At the DFT-HSE06 level, GaNiTa (space group F-43m) (-1% (001) biaxial strain) shows a theoretical minimum direct band gap of 0.351 eV, an E(ε) − E(0) of 3.279 meV per atom and an average in-plane stress (tensile positive) of -3.450 GPa. According to r2SCAN0, Cu2La6SiGeSe14 (space group P3) (ε_[1-100] = -3.6%, uniaxial) has a theoretical minimum direct band gap of 3.348 eV. At the AM05 level, LuAsO4 (space group P4/nbm) shows a theoretical minimum direct band gap of 3.075 eV. According to HISS, Bi3SbSe2Te4 (space group R3m) has a theoretical minimum direct band gap of 1.018 eV. According to DFT-PBEsol, ZnNaSO4F (space group C2/c) has a theoretical minimum direct band gap of 4.500 eV. According to DFT-PBEsol, Zn4MgSe3Te2 (space group Cm) (under biaxial strain of +2% in the (001) plane, other dimensions fixed) has a theoretical minimum direct band gap of 1.068 eV. According to PBE0, SnGeSi4 (space group P3m1) (at 4 gigapascals) has a theoretical minimum direct band gap of 1.736 eV. At the DFT-HSE06 level, TiHfO4 (space group I41/a) (on the lattice of TiGeO4) shows a theoretical minimum direct band gap of 5.558 eV. According to DFT-HSE06, CuInZrSe3 (space group P21/m) has a theoretical minimum direct band gap of 0.815 eV and a harmonic mean of the directional hole effective masses of 0.354 m_0. At the sX-LDA level, Sn2P2Te5 (space group P-3m1) (remark: doubtful: the gap is so narrow that the bands may be crossed or inverted) shows a theoretical minimum direct band gap of 0.139 eV. According to optB88-vdW, Cs2TiF6 (space group P-3m1) has a theoretical minimum direct band gap of 4.887 eV. According to HISS, Zn2Cd2MgO5 (space group Imm2) has a theoretical minimum direct band gap of 2.571 eV. At the DFT-PBEsol level, AlIn2P2As (space group I-4m2) (at 2 gigapascals) shows a theoretical minimum direct band gap of 1.010 eV. At the HSE12s level, Ga5InBN7 (space group R3m) shows a theoretical minimum direct band gap of 2.081 eV and a harmonic mean of the directional hole effective masses of 0.672 m_0. According to DFT (LDA), CdBeSSe (space group Pmc2_1) has a theoretical minimum direct band gap of 1.749 eV. At the DFT-HSE06 level, InSc2YN4 (space group Pmm2) (-2% (010) biaxial strain) shows a theoretical minimum direct band gap of 1.821 eV. At the DFT-HSE06 level, LiCa2O2Br (space group R-3m) shows a theoretical minimum direct band gap of 4.659 eV. At the DFT-r2SCAN level, AlLaO3 (space group Imma) shows a theoretical minimum direct band gap of 4.315 eV. As measured, AlLaO3 (perovskite, R-3c) has a band gap of 5.6 eV. According to r2SCAN+D3(BJ)-ATM, GaIn4N5 (space group Immm) has a theoretical minimum direct band gap of 0.529 eV. Measurements on Ga0.2In0.8N (alloy, P63mc) find a band gap of 0.98 eV (film, 10 K, photoluminescence). According to DFT-HSE06, GaSc7N8 (space group P4/mmm) (in the Sc7InN8 lattice) has a theoretical minimum direct band gap of 1.084 eV. According to DFT-HSE06, GaNaO2 (space group R-3m) has a theoretical minimum direct band gap of 5.222 eV. According to DD-RSH-CAM, Na3SH (space group Pm-3m) has a theoretical minimum direct band gap of 5.402 eV. According to r2SCAN+rVV10, GaAuO2 (space group R-3m) (at 20 gigapascals) has a theoretical minimum direct band gap of 1.954 eV. At the DFT-HSE06 level, zincblende AlAs (space group F-43m) (+0.75% (110) biaxial strain) shows a theoretical minimum direct band gap of 2.727 eV. In the lab, unstrained AlAs (zinc blende, F-43m) shows a smallest direct gap of 3.03 eV (300 K). At the DFT-HSE06 level, trigonal silver fulminate (AgNCO) (space group R-3) (at 12 gigapascals) shows a theoretical minimum direct band gap of 4.280 eV. At the r2SCANh level, Cs3Fr3H2F4 (space group C2/m) shows a theoretical minimum direct band gap of 3.961 eV. According to r2SCAN+D3(BJ), AgHS (space group Aem2) (-0.75% (100) biaxial strain) (remark: doubtful: it relaxed to a cell whose proportions differ from the given one's by over 8%) has a theoretical minimum direct band gap of 2.599 eV. According to DFT-r2SCAN, RbO3Cl (space group R3m) (on the lattice of CsO3Cl) has a theoretical minimum direct band gap of 5.974 eV. According to DFT-r2SCAN, HfO2 (space group C2/m) has a theoretical minimum direct band gap of 5.757 eV. In experiments on HfO2 (monoclinic, P21/c), the smallest direct gap is 5.61 eV (powder, 300 K, diffuse reflectance). According to DFT-HSE06, Zn2CdTe3 (space group Cc) (-0.75% (001) biaxial strain) has a theoretical minimum direct band gap of 1.978 eV. According to DFT-HSE06, Al3InN3P (space group Pm) has a theoretical minimum direct band gap of 0.916 eV. At the DFT-PBEsol level, ZrHfN2O (space group I4mm) (+1.5% strain along the [110] axis, no transverse cell relaxation) shows a theoretical minimum direct band gap of 1.907 eV.